Measurements on unstrained AlN (zinc blende, F-43m) find a band gap of 5.34 eV (indirect). When zinc blende AlN (-2% biaxial strain in the (111) plane) is calculated with PBE0, the computed Eg is 5.2 eV.
When tetragonal BaO2 is calculated with vdW-DF-cx, the computed Eg is 2.3 eV.
Experimentally, SnMgN2 (alloy, Fm-3m) at ambient pressure has a band gap of 2.3 eV. When trigonal SnMgN2 (space group P3m1) (at 20 GPa) is calculated with HSE06, the computed Eg is 1.3 eV.
Experimentally, BiNaS2 (alloy, Fm-3m) has a band gap of 1.4 eV (nanostructure, optical absorption). We ran mBJ on rhombohedral BiNaS2 (space group R-3m) (+2.25% biaxial strain in the (0001) plane) and found that its computed Eg is 2.1 eV.
We ran WC on a sheet of As2Te3 (+2.4% biaxial strain in its plane) and found that its computed Eg is 0.4 eV.
We ran vdW-DF-C09 on rhombohedral AlRuBi2O6 (space group R-3) and found that its computed Eg is 0.0 eV.
When monoclinic BiTlTeSe (space group C2/m) is calculated with r²SCAN, the computed Eg is 0.6 eV.
When orthorhombic GeSiO4 (space group Cmmm) (+1% uniaxial strain along [100]) is calculated with PBE0, the computed Eg is 5.6 eV.
When tetragonal NaKSe (space group P4/nmm) (on the lattice of NaAgSe) is calculated with PBEsol0, the computed Eg is 4.5 eV.
When monoclinic K2O6BrCl (space group Cm) is calculated with PBE0@PBE, the computed Eg is 6.1 eV.
When orthorhombic ZnCaO2 (space group Cmmm) is calculated with PBE, the computed Eg is 1.8 eV.
When monoclinic Ge3Si (space group Cm) is calculated with LDA, the computed Eg is 0.4 eV.
We ran LAK on trigonal GeSn4C (space group P3m1) and found that its computed Eg is 0.0 eV.
Measurements on CoAs (Pnma) find a band gap of 0 eV (metallic, no gap). When NiAs-type CoAs is calculated with r²SCAN, the computed Eg is 0.0 eV.
We ran PBEsol on trigonal Ca2BaF6 (space group P-3m1) (on the lattice of SrCa2F6) and found that its computed Eg is 7.1 eV.
In experiments on NbP (I41md), the band gap is 0 eV (a metal, no gap). When NbP (space group I41md) is calculated with HSE03, the computed Eg is 0.0 eV.